First-principles data

Ta2Mo4C3N3 (P3m1, #156) by DFT-r2SCAN => calculated density 11.04 g/cc, avg. NN distance rNN 2.164 Å, a-axis length 2.945 Å, length of lattice vector c 16.50 Å, average Mo-site bond length (6 nearest neighbors) 2.168 Å
zinc-blende MgTe, -1.2% uniaxial strain along [110] by DFT-r2SCAN => calculated density 3.758 g/cc, avg. NN distance rNN 2.791 Å, minimum first-shell distance around Te 2.791 Å, first-shell Te bond distance (max.) 2.796 Å, average lateral strain 0.389 %; vs experimental value: unstrained MgTe (phase not stated): density = 3.86 g/cm³
Sn4S3O3 (Cm, #8) by r2SCAN+rVV10 => calculated density 4.927 g/cc, avg. NN distance rNN 2.226 Å, a-axis length 15.22 Å, b 3.446 Å, length of lattice vector c 8.670 Å, β (conventional cell) 113.4 deg
BaNiGa (P63/mmc, #194) by DFT-r2SCAN => calculated density 5.830 g/cc, avg. NN distance rNN 2.766 Å, a-axis length 4.173 Å, length of lattice vector c 10.04 Å, average Ga-site bond length (3 nearest neighbors) 2.409 Å
TiPd3Zn2 (P4/mmm, #123) by DFT-r2SCAN => calculated density 9.555 g/cc, avg. NN distance rNN 2.658 Å, a-axis length 2.875 Å, length of lattice vector c 10.47 Å, average Ti-site bond length (12 nearest neighbors) 2.800 Å
CuAlSO (P2/m) by DFT-r2SCAN => calculated density 4.383 g/cc, avg. NN distance rNN 2.030 Å, a-axis length 5.331 Å, b 3.152 Å, length of lattice vector c 6.282 Å, β (conventional cell) 95.91 deg
ordered HfGeSe0.75S0.25 (I4mm, #107) by DFT-r2SCAN => calculated density 9.536 g/cc, avg. NN distance rNN 2.715 Å, a-axis length 5.219 Å, length of lattice vector c 16.28 Å, average bond length from Se to its 5 closest atoms 2.803 Å, average bond length from S to its 5 closest atoms 2.795 Å
WSi5C6 (P3m1, #156) by DFT-r2SCAN => calculated density 5.095 g/cc, avg. NN distance rNN 1.897 Å, a-axis length 3.088 Å, length of lattice vector c 15.64 Å, average W-site bond length (4 nearest neighbors) 2.042 Å
CoAl (P213, #198) by DFT-r2SCAN => calculated density 6.066 g/cc, avg. NN distance rNN 2.356 Å, a-axis length 4.548 Å, average Co-site bond length (7 nearest neighbors) 2.438 Å; vs experimental value: CoAl (B2, Pm-3m): density = 6.14 g/cm³ (from lattice parameters)
NbB4 (P63/mmc, #194) by DFT-r2SCAN => calculated density 5.143 g/cc, avg. NN distance rNN 1.836 Å, a-axis length 2.980 Å, length of lattice vector c 11.43 Å, average Nb-site bond length (8 nearest neighbors) 2.379 Å
PdNi2In (P4/mmm, #123) by DFT-r2SCAN => calculated density 10.15 g/cc, avg. NN distance rNN 2.687 Å, a-axis length 3.835 Å, length of lattice vector c 3.764 Å, average In-site bond length (12 nearest neighbors) 2.695 Å
Au2HgSnSeTe3 (Cm, #8) by DFT-PBEsol => calculated density 7.841 g/cc, avg. NN distance rNN 2.642 Å, a-axis length 8.973 Å, b 8.963 Å, length of lattice vector c 7.619 Å, β (conventional cell) 125.7 deg
BaLaAg2Zn2 (P-3m1, #164) by DFT-r2SCAN => calculated density 6.534 g/cc, avg. NN distance rNN 2.950 Å, a-axis length 4.710 Å, length of lattice vector c 8.237 Å, average Ag-site bond length (3 nearest neighbors) 2.719 Å
Ba2CuAgO8 (P1, #1) by DFT-HSE06 => calculated density 5.191 g/cc, avg. NN distance rNN 1.786 Å, a-axis length 4.755 Å, b 6.112 Å, average bond length from Cu to its 4 closest atoms 1.842 Å, average bond length from Ag to its 4 closest atoms 1.998 Å
Nb2TiMo (C2/m) by DFT-r2SCAN => calculated density 8.062 g/cc, avg. NN distance rNN 2.695 Å, a-axis length 5.390 Å, b 9.326 Å, length of lattice vector c 2.844 Å, β (conventional cell) 108.3 deg
Ag2GaBTe4 (I-4) by DFT-PBEsol => calculated density 6.295 g/cc, avg. NN distance rNN 2.441 Å, a-axis length 6.114 Å, length of lattice vector c 11.39 Å, average Te nearest-neighbor distance 2.282 Å
Li2TiF6 (P-31m, #162) by DFT-r2SCAN => calculated density 3.227 g/cc, avg. NN distance rNN 1.908 Å, a-axis length 4.856 Å, length of lattice vector c 4.429 Å, average Li-site bond length (6 nearest neighbors) 2.009 Å; vs experimental value: a = 4.88, c = 4.55 Å (Li2ZrF6 type, high-pressure phase)
L21 FeCo2In by DFT-r2SCAN => calculated density 9.134 g/cc, avg. NN distance rNN 2.573 Å, a-axis length 5.942 Å, average Fe-site bond length (8 nearest neighbors) 2.573 Å; vs experimental value: a = 5.716 Å (diffraction)
W2GaC (R3m, #160) by DFT-r2SCAN => calculated density 14.27 g/cc, avg. NN distance rNN 2.279 Å, a-axis length 2.991 Å, length of lattice vector c 20.26 Å, average W-site bond length (3 nearest neighbors) 2.130 Å
Au5Ni (P4/mmm, #123) by DFT-PBEsol => calculated density 18.19 g/cc, avg. NN distance rNN 2.750 Å, a-axis length 2.889 Å, length of lattice vector c 11.42 Å, average Au-site bond length (12 nearest neighbors) 2.850 Å
Cr7Ge (Pm-3, #200), -1% biaxial strain in the (001) plane by DFT-r2SCAN => calculated density 7.891 g/cc, avg. NN distance rNN 2.299 Å, minimum first-shell distance around Cr 2.214 Å, first-shell Cr bond distance (max.) 2.780 Å, ε⊥ (normal to the (001) plane) 0.562 %
Hf3NbCN3 (Pmmm, #47) by DFT-r2SCAN => calculated density 12.21 g/cc, avg. NN distance rNN 2.252 Å, a-axis length 3.200 Å, b 4.527 Å, length of lattice vector c 6.409 Å, average Nb-site bond length (6 nearest neighbors) 2.277 Å
Mg2LaTaSe6 (R-3, #148) by DFT-r2SCAN => calculated density 5.373 g/cc, avg. NN distance rNN 2.645 Å, a-axis length 7.040 Å, length of lattice vector c 18.19 Å, average Mg-site bond length (6 nearest neighbors) 2.757 Å
CuAu-ordered InCuTe2 by DFT-r2SCAN => calculated density 5.929 g/cc, avg. NN distance rNN 2.648 Å, a-axis length 4.415 Å, length of lattice vector c 6.230 Å, average In-site bond length (10 nearest neighbors) 3.775 Å; vs experimental value: InCuTe2 (chalcopyrite, I-42d): density = 6.02 g/cm³